Computed values

- Li3MgRh4Zn4 [Cm]: HSE12+SOC density of states N(E) averaged over approximately EF ± 0.4 eV 0.247 states/eV per atom
- Ca2Mn3O8 [C2/m]: PBEsol (remark: not the ground state) largest atomic spin magnetic moment 2.557 Bohr magnetons; vs experiment: ordered moment 2 μB (for Mn, 4 K, neutron powder diffraction)
- V2WRh [P4/mmm], (110)-oriented surface, 6.4 Å film: HSE06 density of states N(E) averaged over approximately EF ± 0.2 eV 0.782 states/eV per atom
- SrCuMnTe3 [P21/m]: MACE-MPA-0 (machine-learned potential) lowest ω_opt(Γ) (< 0 if imaginary) 30.54 cm⁻¹